Calculated properties

| crystal | space group | theory | bulk modulus [GPa] | measured |
|---|---|---|---|---|
| hexagonal osmium monoboride | - | PBEsol | 377 | bulk modulus = 431 GPa (powder) |
| TlTaWO6 | Ima2 | r2SCAN | 97 | - |
| Al1 Ge5 Ni3 Zn1 | Immm, No. 71 | r2SCAN | 121 | - |
| I2 La2 Tl1 | P-3m1, No. 164 | r2SCAN+rVV10 | 22 | - |
| Ba4 Ga5 Zn3 | P-6m2, No. 187 | r2SCAN | 38 | - |
| Cu1 Dy1 Pd1 Si2 | I-4m2, No. 119 | r2SCAN | 137 | - |
| O4 S3 Y4 | Amm2, No. 38 | r2SCAN | 102 | - |
| GaAl(H2S)BrCl5·H2O | P1, No. 1 | r2SCAN | 5 | - |